First-principles data

compound	symmetry	system	observed	functional	remark	result
Mg<sub>4</sub>Ge<sub>2</sub>SnSiN<sub>8</sub>	P1	-	-	DFT-PBE	-	volume 12 Å³/atom
SnSb<sub>2</sub>Te<sub>4</sub>	I-4m2	-	SnSb2Te4 (R-3m): volume 31.94 Å³/atom (diffraction)	PW91	-	volume 34 Å³/atom
GaAlN<sub>2</sub>	P3m1	+2% biaxial strain in the (0001) plane	-	PET-OMat-S (machine-learned potential)	without LO-TO splitting	highest zone-center phonon 672 cm-1
RhNi<sub>2</sub>	P-3m1	-	-	MACE-MPA-0 (machine-learned potential)	-	elastic constant C44 96.50 GPa; Poisson's ratio (Hill average) 0.297; longitudinal speed of sound in a polycrystal 6.020 km/s; transverse speed of sound in a polycrystal 3.235 km/s; elastic Debye temperature 466.1 K
BeTeO4	I-4	-	-	DFT (r2SCAN)	-	static dielectric constant 5
BN	Fmm2	-	BN (hexagonal, P63/mmc): band gap 6.4 eV (approximate)	HSE06@PBE	-	theoretical band gap 4.6 eV
Ti3MoN2	Imm2	-2% biaxial strain in the (100) plane	-	DFT (r2SCAN)	-	volume 12 Å³/atom
delafossite AgInO<sub>2</sub>	-	+1% biaxial strain in the (0001) plane	-	PET-MAD-S 1.6 (machine-learned potential)	-	energy relative to the unstrained cell 1.776 meV/atom; mean in-plane stress, positive in tension 1.892 GPa
Pb<sub>2</sub>FeNbO<sub>6</sub>	Pmm2	-	-	WC	-	magnetic moment 0.5 μB/atom
HfZrH<sub>4</sub>	Imma	-	-	DFT-PBEsol	doubtful: the cells may differ in a second way, such as a distortion that only some of them made, so their differences needn't come from the stated change	density of states within about 0.4 eV of the Fermi level 0.228 states/eV per atom; energy relative to the R-3m order -5.671 meV/atom
WMoSe<sub>6</sub>	Amm2	-	-	rVV10	-	bulk modulus 35 GPa
HfNbSeSTe<sub>2</sub>	-	nanosheet, +4.8% uniaxial strain in its plane, at right angles to a shortest lattice vector, other dimensions held	-	DFT (LDA)	doubtful	density of states within about 0.2 eV of the Fermi level 0.619 states/eV per atom
ZnHgSSe	R3m	-	-	DFT-PBEsol	-	lowest optical phonon at the zone centre (negative if imaginary) 36.03 cm⁻¹
wurtzite SiGe	-	+3.6% biaxial strain in the (0001) plane, other dimensions held	-	DFT (r2SCAN)	-	mean distance to the nearest neighbour 2.438 Å; shortest distance from Si to its first shell of neighbours 2.438 Å; longest distance from Si to its first shell of neighbours 2.464 Å
ZnGeO<sub>2</sub>	P4/nmm	-	-	rVV10	-	lowest optical phonon at the zone centre (negative if imaginary) -131.8 cm⁻¹
rutile-type IrO<sub>2</sub>	-	+1% uniaxial strain along [001]	-	DFT-PBE	-	mean transverse strain -0.342 %